DFT results

crystal; space group; system; functional; remark; result; experiment
rhombohedral ordered Ge1.5Si1.5C2; No. 160; at 4 gigapascals; r2SCAN+rVV10; -; volumetric strain -4.777 %; -
triclinic Sr4Cu4TeSSe4; No. 2; -; HSE06; -; computed bandgap energy 2.03 eV; -
ZrTiSe3Te; Cm; -3% biaxial strain in the (100) plane; LDA; -; electronic DOS in a window of about ±0.2 eV centered on the Fermi energy 0.275 states/eV per atom; -
hexagonal Mg2NiAl; No. 194; uniaxial [1-100] strain of -0.75%; LDA; -; computed bandgap energy 0.00 eV; -
rhombohedral MgSn2Sb2; No. 166; at the lattice parameters of MgSn2As2; r2SCAN+D3(BJ); -; computed bandgap energy 0.00 eV; -
orthorhombic CuNi2AuIn2; No. 65; at the lattice parameters of PdNi2AuIn2; r²SCAN; -; "mean nearest-neighbor separation 2.619 Å; avg. NN distance at the Cu site (10 neighbors) 2.699 Å"; -
Sc4SiSe2S; Pmmm; -; HISS+SOC; -; electronic DOS in a window of about ±0.4 eV centered on the Fermi energy 0.306 states/eV per atom; -
tetragonal CrCoNi6; No. 139; -; PET-OMat-S (machine-learned potential); -; elastic Debye temperature θD 486.9 K; -
rhombohedral CaLi4P2; No. 166; -; GGA-PBEsol; -; average electron effective mass 0.42 mₑ; -
orthorhombic Ga4In4P5As3; No. 25; -; GAM; -; average electron effective mass 0.05 mₑ; -
monoclinic Au2CdSiS3Te; No. 8; -; HSE06; -; computed min. direct gap 1.118 eV; -
tetragonal YVO4; No. 141; (100)-plane biaxial strain: +2%; r²SCAN; -; "directionally averaged hole effective mass (harmonic mean) 4.210 mₑ; strain energy per atom 9.920 meV per atom; average of the two in-plane principal stresses (tension taken as positive) 5.979 GPa"; -
AuHg4; I4/mmm; -; GGA-PBEsol; -; computed bandgap energy 0.00 eV; -
monoclinic MgZnHg4S6; No. 8; -; r²SCAN; -; cell volume per atom 24.3 Å^3/atom; -
tetragonal RbAlS2; No. 84; -; GGA-PBEsol; -; "directionally averaged hole effective mass (harmonic mean) 1.487 mₑ; Hill shear modulus 4.93 GPa; modulus of elasticity (Hill average) 12.67 GPa; median optical excitation energy 7.070 eV; energy relative to the Immm phase 10.97 meV per atom"; -
triclinic PdCu4Ni2; No. 2; -; optB86b-vdW; doubtful: it includes the strain energy of another functional's geometry; ΔHf -0.01 eV/atom; -
Cd6TeSe5; P1; -; GGA-PBEsol; -; "a-axis lattice constant 4.278 Å; b 7.344 Å; c lattice constant 10.71 Å; density 6.432 g/cm³; mean nearest-neighbor separation 2.665 Å"; -
tetragonal LuFe2CoC; No. 123; -; HSE06; -; "electronic DOS in a window of about ±0.2 eV centered on the Fermi energy 0.311 states/eV per atom; DOS spin polarization near EF -75.31 %; largest atomic spin magnetic moment 2.745 μB"; -
trigonal Zn2Hg2SSe3; No. 156; (0001)-plane biaxial strain: +0.8%; HSE06; -; "a-axis lattice constant 4.178 Å; c lattice constant 13.58 Å; density 6.479 g/cm³; mean nearest-neighbor separation 2.486 Å; shortest center-to-vertex distance in the S coordination polyhedron 2.348 Å; longest S–neighbour distance in the first coordination sphere 2.573 Å"; -
PuGe2; P6/mmm; -; rMS-RPBEl; not the ground state; cell volume per atom 20.5 Å^3/atom; PuGe2 (I41/amd): volume = 19.36 Å³/atom (diffraction)
tetragonal ordered Cd0.8Zn0.2S; No. 119; (001)-plane biaxial strain: -1.6%; PET-MAD-S 1.6 (machine-learned potential); -; "strain energy per atom 2.106 meV per atom; average of the two in-plane principal stresses (tension taken as positive) -0.887 GPa"; -
monoclinic Pd2PtGa2; No. 5; -; GGA-PBEsol; -; ΔHf -0.51 eV/atom; -
trigonal Sn2NiF6; No. 147; opposite spins on successive (10-11) layers; HSE06; -; largest atomic spin magnetic moment 1.793 μB; -
monoclinic V3SSe5; No. 8; -; r2SCAN+D3(BJ); -; magnetic moment 0.33 μ_B/atom; -
orthorhombic Co3PtCu2; No. 38; -; r²SCAN; -; magnetic moment 1.03 μ_B/atom; -
tetragonal CuAuAl2Se4; No. 82; at 2 gigapascals; LDA; -; average electron effective mass 0.08 mₑ; -
orthorhombic C3H3BrO2; No. 36; -; OFR2; doubtful; average electron effective mass 4.99 mₑ; -
rhombohedral HgCdSeTe; No. 160; at the lattice parameters of HgZnSeTe; PET-OMat-S (machine-learned potential); without LO-TO splitting; highest-frequency Γ mode without LO–TO splitting 194 cm^-1; -
monoclinic SrMgSn2Se4; No. 10; -; HSE06; -; computed bandgap energy 0.84 eV; -
orthorhombic K2O; No. 62; -; HSE06; -; computed min. direct gap 3.685 eV; -
C15 NpNi2; -; -; SOGGA11; doubtful: the cell isn't fully relaxed; cell volume per atom 13.6 Å^3/atom; volume = 14.90 Å³/atom (diffraction)
Hf3VCo4; P4/mmm; +2% biaxial strain in the (001) plane, other dimensions held; HISS; -; magnetic moment 0.63 μ_B/atom; -